| Formula | Symmetry | System | Theory | Remark | Result | experimental value |
|---|---|---|---|---|---|---|
| cesium niobium iodide Cs<sub>2</sub>NbI<sub>6</sub> | Fm-3m, No. 225 | - | PBEsol | without LO-TO splitting | highest zone-center phonon 184 cm⁻¹ | - |
| strontium lead tin oxide SrPbSn<sub>2</sub>O<sub>6</sub> | I-42m, No. 121 | +3% (100) biaxial strain | LDA | - | hole mass (harmonic mean over directions) 1.211 m_e | - |
| mercuric sulfide | R3m, No. 160 | - | PBEsol | - | volume 26 Å³ per atom | HgS (F-43m): volume = 25.05 Å³/atom (diffraction) |
| HfIr6Sn | Cmmm | Cmmm order | PET-MAD-S 1.6 (machine-learned potential) | - | volume 15 Å³ per atom | - |
| pyrochlore Y<sub>2</sub>V<sub>2</sub>O<sub>7</sub> | - | at 1.5 GPa | PBEsol | doubtful | density of states within about 0.4 eV of the Fermi level 0.477 states/eV per atom | - |
| uranium cobalt silicide UCo<sub>2</sub>Si<sub>2</sub> | Fmmm, No. 69 | +3% (001) biaxial strain | LDA | - | density of states within about 0.4 eV of the Fermi level 1.719 states/eV per atom; spin polarisation near the Fermi level 5.46 %; largest spin moment on one atom 1.151 μB | - |
| tin mercury selenide SnHg<sub>3</sub>Se<sub>4</sub> | I-42m, No. 121 | uniaxially strained by -1% along [100] | r2SCAN | - | volume 32 Å³ per atom | - |
| magnesium molybdenum nitride MgMoN<sub>2</sub> | P6<sub>3</sub>/mmc, No. 194 | uniaxially strained by -0.5% along [11-20] | PBEsol | - | electron effective mass 0.61 electron masses | - |